BaThO3 in Imma was studied in r2SCAN+rVV10 (remark: without LO-TO splitting), where its highest-frequency Γ mode without LO–TO splitting equals 699 1/cm.

In the lab, MgGeO3 (R-3) shows a volume of 9.67 Å³/atom (diffraction). Within HSE06, MgGeO₃ ilmenite is found to have a mean atomic volume of 9.7 Å³/atom.

Within r²SCAN, orthorhombic GeCl₂ in Pbcn is found to have an average electron effective mass of 0.57 m_e.

Measurements on ZnCl2 (phase not stated) find a formation enthalpy of -1.4339 eV/atom (298.15 K). tetragonal ZnCl₂ in P4₂/nmc was studied in rev-vdW-DF2, where its enthalpy of formation equals -1.28 eV/atom.

Within r2SCAN+rVV10, orthorhombic SnBrF in Pnma is found to have a frequency of the highest optical mode at q = 0 neglecting LO–TO splitting of 339 1/cm.

tetragonal AcNiGe₂Si in I4mm was studied in r²SCAN, where its total magnetic moment per atom equals 0.00 μ_B/atom.

Within r2SCAN+rVV10, tetragonal Na₂SnBi in P4/mmm is found to have an enthalpy of formation of -0.29 eV/atom.

Within r2SCAN with independent particles and HSE06's gap, where absorption reaches 1 per μm, rhombohedral TiGe₂N₄ in R3̄ (remark: by direct transitions alone, 0.60 eV above the indirect gap) is found to have an absorption onset (α = 1 μm⁻¹) of 3.92 eV.

tetragonal Ag₅(PO₄)Te in P4/nmm was studied in the Wannier-Mott model (on r2SCAN's masses and permittivity), where its exciton Bohr radius (Wannier-Mott model) equals 20.9 angstrom and its Wannier–Mott exciton Rydberg energy Ry* equals 0.053 eV.

rhombohedral CsLiMoO₄ in R3 was studied in r2SCAN+rVV10, where its total magnetic moment per atom equals 0.00 μ_B/atom.

Within r²SCAN, orthorhombic LiSbO₃ in Pnna is found to have a maximum eigenvalue of the hole effective-mass tensor of 8.60 m_e, an energy separation to the next band at the valence band maximum of 0.32 eV, a minimum energy separation to the next conduction band for states near the CBM of 1.91 eV, a minimum energy spacing between the highest and second-highest valence bands near the band edge of 0.14 eV, an energy separation between the CBM and the opposite-spin conduction band edge of 0.00 eV and a splitting between the spin-up and spin-down valence band maxima of 0.00 eV.

rhombohedral Sr₄BN₃F₂ in R3̄m was studied in r²SCAN, where its electronic contribution to the dielectric constant equals 3.63.

In the lab, LaScO3 (perovskite, Pnma) shows a density of 5.786 g/cm³ (from unit-cell volume). Within r²SCAN, orthorhombic LaScO₃ in Imma is found to have a crystallographic density Dx of 5.79 g/cc, an energy above the lowest-energy combination of other phases of 16 meV/atom and a cohesive energy per atom of 7.11 eV/atom.

Within r²SCAN, orthorhombic SrGeH in Cmcm is found to have a bulk resistivity at room temperature of 45.5 μΩ cm.

CaBe2N2 in I4/mcm was studied in r²SCAN, where its enthalpy of formation equals -1.27 eV/atom.

K5HfTe3Cl3 in P21/m was studied in r2SCAN+rVV10, where its enthalpy of formation equals -1.69 eV/atom.

rhombohedral PbPtCl₆ in R3̄m was studied in HSE06, where its calculated direct band gap equals 2.70 eV.

orthorhombic Mn₄BeB₄ in Immm was studied in r²SCAN, where its crystallographic density Dx equals 5.89 g/cc, its energy above the lowest-energy combination of other phases equals 60 meV/atom, its cohesive energy per atom equals 4.98 eV/atom and its DOS at EF equals 0.40 per eV per atom.

Within r²SCAN, monoclinic PtCu₄Al₂ in C2/m is found to have a mean atomic volume of 12.8 Å³/atom.

tetragonal BaSr₂TiO₅ in P4/mmm was studied in HSE06, where its calculated direct band gap equals 3.17 eV.

In experiments on CsF (Fm-3m), the volume is 27.11 Å³/atom (diffraction). Within r2SCAN+rVV10, CsCl-type CsF is found to have a mean atomic volume of 23.3 Å³/atom.

Within DD-r2SCANH with spin-orbit coupling, hexagonal NaPbF₃ in P6₃ is found to have a calculated bandgap of 7.42 eV.

Within derived from r2SCAN and from harmonic phonons (PBEsol), rhombohedral Li₂TiWO₆ in R3 is found to have a CV per unit volume at 298 K from PBEsol harmonic phonons of 3.11 MJ/(m³·K).

Within HSE06, monoclinic Bi₄SI₂ in C2/m is found to have a calculated direct band gap of 0.42 eV.